DFT results

## MgAu5Zn2 (I4/mmm)
DFT (PBEsol) results
bulk modulus: 140 GPa

## Fr2TiH6 (P-3m1), on the lattice of Fr2HfH6
PET-MAD-S 1.6+D3(BJ) (machine-learned potential) results
bulk modulus: 6 GPa

## AlZn3Ba4 (No. 25)
PET-OMAD-S (machine-learned potential) results
bulk modulus: 22 GPa

## Sn2MgSb2 (No. 166)
DFT (PBEsol) results
bulk modulus: 47 GPa

## full-Heusler GaMnCo2
DFT (PBEsol) results
bulk modulus: 219 GPa

## Zn2GeO4 (zinc germanate) (No. 122)
MACE-MPA-0 (machine-learned potential) results
bulk modulus: 114 GPa
experimental value: Zn2GeO4 (R-3): bulk modulus = 117.8 GPa (powder, 295 K, synchrotron X-ray diffraction in a diamond anvil cell)

## TeOCl4 (No. 87), on the lattice of WOCl4
rev-vdW-DF2 results
bulk modulus: 27 GPa

## Ru5FeSi4 (No. 123)
DFT (r2SCAN) results
remark: not the ground state
bulk modulus: 268 GPa

## AgSnSb (F-43m)
DFT (PBEsol) results
bulk modulus: 68 GPa

## BiLaMg2O6 (No. 146)
MACE-MPA-0 (machine-learned potential) results
bulk modulus: 101 GPa

## PbTaNO2 (P4/mmm)
DFT (LDA) results
bulk modulus: 228 GPa

## Sc2FeGa4Ge2 (I4/mmm)
MACE-MPA-0 (machine-learned potential) results
bulk modulus: 88 GPa

## CdCaPH (No. 166)
DFT (r2SCAN) results
bulk modulus: 56 GPa

## Ni2LaMgAs2 (No. 164)
PET-OMat-S (machine-learned potential) results
bulk modulus: 100 GPa

## AlWBa2O6 (No. 225)
optPBE-vdW results
bulk modulus: 166 GPa

## RhCrHf2 (No. 123)
PET-OMat-S (machine-learned potential) results
bulk modulus: 155 GPa

## ScPtPd2 (P4/mmm)
SevenNet-0 (machine-learned potential) results
bulk modulus: 147 GPa

## InFe2Si (No. 123), on the lattice of Fe2AlSi
DFT (PBEsol) results
bulk modulus: 364 GPa

## Pd3Ni3Ta2Mg4 (No. 123), on the lattice of Mg4Ta2Pd3Pt3
DFT (PBEsol) results
bulk modulus: 90 GPa

## Al4N2AsSb (No. 25)
PET-OMAD-S (machine-learned potential) results
bulk modulus: 85 GPa

## Fe5PtPd2 (No. 65)
PET-OMat-S (machine-learned potential) results
bulk modulus: 145 GPa

## Sn3Au3AgIn2 (No. 156)
DFT (PBEsol) results
bulk modulus: 80 GPa

## HgKBr3 (No. 221)
PET-OMAD-S (machine-learned potential) results
bulk modulus: 27 GPa

## LaMnTiGe2 (I-4m2)
MACE-MPA-0 (machine-learned potential) results
bulk modulus: 85 GPa